crystal	symmetry	theory	remark	result	measured
Al5GeRu6	Cmmm	mBEEF	-	electronic DOS in a window of about ±0.4 eV centered on the Fermi energy 0.636 states/eV per atom	-
InNaS2	R-3m	GGA-PBEsol	without LO-TO splitting	highest optical phonon frequency at Γ 284 1/cm	InNaS2 (rhombohedral layered, R-3m): highest zone-centre phonon = 293 cm⁻¹ (film, 300 K, Raman)